With rSCAN, we obtain for 1T-palladium ditelluride (under an applied pressure of 1.5 GPa) a N(E) within ~0.2 eV of EF of 0.469 states/eV per atom.
In the lab, LaScO3 (Pnma) shows a volume of 13.31 Å³/atom (diffraction). With PET-OMat-S (machine-learned potential), we obtain for trigonal LaScO3 (lanthanum scandate) [P3m1, #156] a mean atomic volume of 14 A^3/atom.